First-principles data

* SrSbAsO6 (P312), (11-20) surface, 10.2 Å film: r²SCAN+rVV10 ionization energy 7.49 eV
* Ti2MoNi (P4/mmm): SevenNet-l3i5 (machine-learned potential) elastic constant C44 52.63 GPa, Poisson's ratio (Hill average) 0.368, longitudinal speed of sound in a polycrystal 5.879 km/s, transverse speed of sound in a polycrystal 2.684 km/s, elastic Debye temperature 367.6 K
* magnesium heptaboride (C2/m, no. 12), strontium substituting for magnesium (Sr_Mg) (2-fold site), 1 out of 8: SCAN+rVV10 calculated widest gap near the Fermi level 1.609 eV, calculated gap between filled and empty levels 1.609 eV; vs experiment: undoped MgB7 (Imma): band gap 1.9 eV (single crystal, UV-vis spectroscopy)
* LiUO3 (R3c, no. 161), lead substituting for lithium (Pb_Li), 1 out of 8: GGA-PBEsol lattice constant a 5.536 Å, lattice constant c 14.89 Å, mean distance from the doped site to its 3 nearest neighbours 2.370 Å, change in volume per atom 4.753 %